Calculated properties

compound & space group & functional & result & measured \\
\hline
Sr & Fm-3m & PET-OMat, Reuss's bound at 300 K, on a structure that the potential relaxed and DFT didn't & bulk modulus K 11 GPa & bulk modulus 11.6 GPa (298 K, isothermal) \\
fluorite-type CoSi$_2$ & Fm-3m & GGA-PBEsol & longitudinal sound speed 7.62 km/s; S-wave velocity V$_S$ 3.83 km/s; T$_{Debye}$ 548 K & Debye temperature 520 K (calorimetric, low-temperature specific heat) \\
ZnAl$_2$O$_4$ spinel & Fd-3m & HSE06+D3 & maximum Gamma-point phonon wavenumber with the LO-TO correction 855 cm-1 & - \\
L12 LiAl$_3$ & - & GGA-PBEsol & C33 136 GPa; C44 41.8 GPa; C66 41.8 GPa & - \\
orthorhombic CuGeO$_3$ & - & PBE0 & optical permittivity ε$_{opt}$ 3.18 & electronic permittivity 3.5 (along x) \\
orthorhombic BaHgS$_2$ & Pmc2$_1$ & HSE & E$_{form}$ -1.33 eV per atom & - \\
CsCl-type CsBr & Pm-3m & vdW-DF2 & lattice constant a 4.408 Å & a = 4.29 Å (cubic CsCl type, quoted experimental value) \\
m-Li$_2$ZrO$_3$ & - & PET-OMat (a learned potential that was trained on PBE), at its own relaxed structure and not DFT's & cell volume per atom 10.4 Å^3/atom & - \\